Crystal  Space group  System  observed  Method  Remark  Result
RhCuAl6  Fm-3m  -  -  DFT-LDA  without LO-TO splitting  highest optical phonon frequency at Γ 410 cm⁻¹
Ir5In  P-62m  in the Pt5In lattice  -  r²SCAN  -  mean NN distance 2.722 Å; average distance from the Ir site to its 12 nearest neighbors 2.822 Å
TlBiSTe  R3m  in the KBiSTe lattice  -  r²SCAN  without LO-TO splitting  highest optical phonon frequency at Γ 176 cm⁻¹
V5FeRu2  Cmmm  -  -  r²SCAN  -  ρ 8.323 g/cc; mean NN distance 2.537 Å; lattice parameter a 5.894 Å; lattice constant b 8.323 Å; c-axis length 4.170 Å; average bond length from Ru to its 8 closest atoms 2.552 Å
LiZrRhSn  F-43m  -  -  RPA@r2SCAN  -  ΔEf -0.83 eV per atom
NaAgCdS2  P3m1  -  -  PET-OMat-S (machine-learned potential)  -  volume 22.6 Å3/atom
dizirconium silicide (Zr2Si)  P6_3/mmc  -  Zr2Si (tetragonal, I4/mcm): density 5.99 g/cm³ (theoretical density)  r²SCAN  -  ρ 6.151 g/cc; mean NN distance 2.797 Å; lattice parameter a 4.792 Å; c-axis length 5.716 Å; mean distance between the Zr site and its first-shell neighbors 3.031 Å
ordered In0.5Al0.5P0.75Sb0.25  Pmm2  -  -  PET-OMat-S+D3(BJ) (machine-learned potential)  -  incompressibility 66 GPa
Sc2Mn2CoNi3  Fmmm  -  -  HSE  -  calculated energy gap 0.00 eV
chalcostibite copper antimony disulphide  Pnma  +1% [001] uniaxial strain  CuSbS2 (chalcostibite, Pnma): highest zone-centre phonon 335 cm⁻¹ (film, Raman)  GGA-PBEsol  without LO-TO splitting  highest optical phonon frequency at Γ 341 cm⁻¹
MnPtCu2  I4/mmm  -  -  DFT-LDA  -  average DOS within approximately ±0.2 eV of the Fermi level 0.441 states/eV per atom; ⟨vF⟩ 5.527 10⁵ m/s; DOS spin polarization near EF -15.67 %; highest spin magnetic moment among all atomic sites 3.489 μB
RbNbS3  Amm2  -  -  PET-OMAD-S (machine-learned potential)  -  Voigt–Reuss–Hill shear modulus 19.06 GPa; VRH-averaged elastic modulus E 49.89 GPa; Poisson's ratio (Voigt–Reuss–Hill average) 0.309; polycrystalline longitudinal sound velocity 4.215 km/s; shear sound speed (polycrystalline) 2.217 km/s; Debye temperature ΘD from the average sound velocity 257.6 K
Ga2SeTe2  Cc  -1% biaxial strain in the (010) plane  unstrained Ga2SeTe2 (defect zincblende with ordered vacancy planes, F-43m): band gap 1.22 eV (optical transmission and reflectance)  HSE  -  calculated direct band gap 1.943 eV
CaAg4P2  Cmmm  under 10 GPa pressure  -  DFT-LDA  -  volume 15.9 Å3/atom
ordered Hf0.5Ti0.5Ir3  Fm-3m  -  -  optB88-vdW  -  ΔEf -0.76 eV per atom
β-Ga2O3  C2/m  -1.5% biaxial strain in the (010) plane  Ga2O3 (C2/m): a = 4.982, c = 13.433 Å (298 K, on the paper's own axes); unstrained Ga2O3 (β, C2/m): density 5.9 g/cm³  r²SCAN  -  lattice parameter a 12.07 Å; lattice constant b 3.068 Å; c-axis length 5.721 Å; ρ 6.051 g/cc; mean NN distance 1.848 Å; shortest center-to-vertex distance in the O coordination polyhedron 1.819 Å
Ga2Se2Te  Immm  -  -  HISS  -  calculated energy gap 0.00 eV
Cu5Al  F-43m  on the lattice of Cu5Sn  -  WC  -  average DOS within approximately ±0.2 eV of the Fermi level 0.426 states/eV per atom
Mo2WTiSi4  Pmm2  -  -  r2SCAN+SOC  -  calculated energy gap 0.00 eV
SrCaPt3Cu  R3m  -  -  PET-OMat-S (machine-learned potential)  -  volume 19.2 Å3/atom
Al5Ga3O12  P1  -  -  r2SCAN+D4  -  volume 8.6 Å3/atom
AgGa3As2Se2  P-4m2  -  -  r²SCAN  -  ρ 5.435 g/cc; mean NN distance 2.471 Å; lattice parameter a 3.995 Å; c-axis length 11.96 Å; average distance from the Ga site to its 4 nearest neighbors 2.448 Å
ordered LuCuSTe0.5Se0.5  Cm  -  -  HSE  -  average distance from the Lu site to its 9 nearest neighbors 2.971 Å
Ir2PdLi3  Cmmm  in the Ir2PdZn3 lattice  -  r²SCAN  -  mean NN distance 2.486 Å; average distance from the Li site to its 8 nearest neighbors 2.619 Å
Pb4Te2BrCl3  Cm  -  -  rSCAN  doubtful: it includes the strain energy of another functional's geometry  ΔE_mix vs. R-3m Pb2TeBr2 and R-3m Pb2TeCl2 0.742 meV atom⁻¹
YAu5  P4/mmm  -  -  MS2  -  average DOS within approximately ±0.2 eV of the Fermi level 0.315 states/eV per atom
ordered Ga0.2Al0.8As  I-4m2  -  -  GGA-PBEsol  -  polycrystalline longitudinal sound velocity 5.582 km/s; shear sound speed (polycrystalline) 3.163 km/s; Debye temperature ΘD from the average sound velocity 369.2 K
Ba2AuP  R-3m  -  -  TASK  -  calculated energy gap 1.53 eV
HfIrCu  Cmcm  ε_biax = -0.75% in the (010) plane  -  HSE  -  average DOS within approximately ±0.2 eV of the Fermi level 0.448 states/eV per atom; strain energy Es 1.429 meV atom⁻¹; mean in-plane stress (negative in compression) -2.059 GPa
ScGaAu2O6  P2/m  -  -  DFT-LDA  doubtful: it includes the strain energy of another functional's geometry  ΔE_mix vs. Cmmm ScAuO3 and Cmmm GaAuO3 12.09 meV atom⁻¹
r-boron nitride  -  +2% [11-20] uniaxial strain  unstrained BN (F-43m): thermal conductivity 760 W/(m K) (300 K); unstrained BN (hexagonal): thermal conductivity 3.9 W/(cm K), or 390 W/(m K) (polycrystal, in the basal plane, 298 K, compression-annealed pyrolytic, 2.18 g/cm3, 2 deg mosaic spread, steady-state heat flow)  r2SCAN+rVV10  -  lowest Γ-point phonon frequency excluding acoustic modes (imaginary reported as negative) 764.3 cm⁻¹; directionally averaged lattice thermal conductivity κL at 300 K 355.9 W m⁻¹ K⁻¹; κph(300 K) perpendicular to the c axis 527.5 W m⁻¹ K⁻¹; directionally averaged lattice thermal conductivity at 300 K without isotope scattering 416.7 W m⁻¹ K⁻¹
Ca3In2As4  C2/m  -  -  GGA-PBEsol  -  ΔEf -0.78 eV per atom